{"formula": "FeNi", "sg": "Pmma", "observed": "FeNi (L1_0, P4/mmm): magnetic anisotropy constant 1.3 MJ/m³ (298 K); FeNi (alloy, Fm-3m): ordered moment 2.6 μB (for Fe, neutron diffuse scattering)", "xc": "PBEsol", "N(E) within ~0.2 eV of EF [states/eV per atom]": 0.865, "Fermi-surface average of vF [10⁵ m/s]": 2.888, "spin polarization around the Fermi energy [%]": -54.86, "maximum local spin moment [μB]": 2.518, "magnetocrystalline anisotropy energy (positive for an easy axis) [meV/atom]": 0.026, "Ku [MJ/m³]": 0.389}